Q: What does r2SCAN meta-GGA give for Si [I4₁/amd] (under +1% of biaxial strain in the (001) plane)?
A: The theoretical largest Eg near the Fermi energy is 0.635 eV and the theoretical ε(lowest unoccupied) − ε(highest occupied) is 0.635 eV.
When unstrained Si (adamantine, Fd-3m) is measured, the band gap is 1.12 eV (300 K).

Task: estimate the PBE+D3(BJ) result for a neutral Sb vacancy defect in LiSbSe₂ [R3̄m] (28-atom cell).
Answer: theoretical largest Eg near the Fermi energy 1.085 eV and theoretical ε(lowest unoccupied) − ε(highest occupied) 0.000 eV

Q: What does DFT (PBE) give for a Ge dopant on a Ga site in GaAlO₃ [R32] (12.5% Ge)?
A: The theoretical largest Eg near the Fermi energy is 3.017 eV and the theoretical ε(lowest unoccupied) − ε(highest occupied) is 0.000 eV.
In the lab, GaAlO3 (alloy, R-3c) shows a band gap of 6.45 eV (film, XPS energy-loss onset).

Q: What does DFT (PBE) give for HfZr3O8 [Pmm2]?
A: The theoretical largest Eg near the Fermi energy is 4.135 eV and the theoretical ε(lowest unoccupied) − ε(highest occupied) is 4.135 eV.

Task: estimate the HSE06 hybrid DFT result for a neutral Se vacancy defect in Pb₂SSe [R3̄m] (28-atom cell).
Answer: theoretical largest Eg near the Fermi energy 0.626 eV and theoretical ε(lowest unoccupied) − ε(highest occupied) 0.626 eV
Experimentally, undoped PbS0.5Se0.5 (alloy, Fm-3m) has a band gap of 0.33 eV (300 K).

Q: What does DFT-LDA give for P substituting for Te (site 3 of 5) in As2Sb2SeTe5 [Cm] (1 in 15)?
A: The theoretical largest Eg near the Fermi energy is 0.337 eV and the theoretical ε(lowest unoccupied) − ε(highest occupied) is 0.000 eV.

Task: estimate the RPBE result for Ga₄P₂AsSb [Amm2].
Answer: theoretical largest Eg near the Fermi energy 0.200 eV and theoretical ε(lowest unoccupied) − ε(highest occupied) 0.200 eV

Q: What does HSE06@PBE give for a Hf dopant on a Ge site (site 2 of 2) in ZrGe₃O₈ [Immm] (1 in 6)?
A: The theoretical largest Eg near the Fermi energy is 3.506 eV and the theoretical ε(lowest unoccupied) − ε(highest occupied) is 3.506 eV.

Task: estimate the HSEsol result for a neutral Zn vacancy defect (site 1 of 2) in MgZn₃F₈ [Immm] (36-atom cell).
Answer: theoretical largest Eg near the Fermi energy 6.036 eV, theoretical ε(lowest unoccupied) − ε(highest occupied) 0.000 eV, total magnetization of the cell 2 μB and highest spin magnetic moment among all atomic sites 0.368 μB

Q: What does HSE06 hybrid DFT give for a Ga dopant on a Si site in Zn₂SiO₄ [I4̄2d] (1 in 4)?
A: The theoretical largest Eg near the Fermi energy is 3.674 eV, the theoretical ε(lowest unoccupied) − ε(highest occupied) is 0.000 eV, the total magnetization of the cell is 1 μB and the highest spin magnetic moment among all atomic sites is 0.177 μB.
As measured, undoped Zn2SiO4 (willemite, R-3) has a band gap of 5.4 eV.

Task: estimate the AM05 result for Cd4Zn2SSe5 [P3m1].
Answer: theoretical largest Eg near the Fermi energy 0.654 eV and theoretical ε(lowest unoccupied) − ε(highest occupied) 0.654 eV

Q: What does DFT-LDA give for ScPb₂TaO₆ [Amm2]?
A: The theoretical largest Eg near the Fermi energy is 2.740 eV and the theoretical ε(lowest unoccupied) − ε(highest occupied) is 2.740 eV.

Task: estimate the PBEsol0 result for W4S3Se5 [Pm].
Answer: theoretical largest Eg near the Fermi energy 1.992 eV and theoretical ε(lowest unoccupied) − ε(highest occupied) 1.992 eV

Task: estimate the PBE+D3(BJ) result for Ga₄TeSe₂S [P3m1].
Answer: theoretical largest Eg near the Fermi energy 0.612 eV and theoretical ε(lowest unoccupied) − ε(highest occupied) 0.612 eV

Q: What does HSE06@PBE give for an Al dopant on an In site (site 2 of 3) in In₃Ga₄P₇ [P1] (1 in 6)?
A: The theoretical largest Eg near the Fermi energy is 2.144 eV and the theoretical ε(lowest unoccupied) − ε(highest occupied) is 2.144 eV.

Task: estimate the optB86b-vdW result for neutral Si on the Ge site in Ge₃Si₃N₈ [P6̄] (28-atom cell).
Answer: theoretical largest Eg near the Fermi energy 3.366 eV and theoretical ε(lowest unoccupied) − ε(highest occupied) 3.366 eV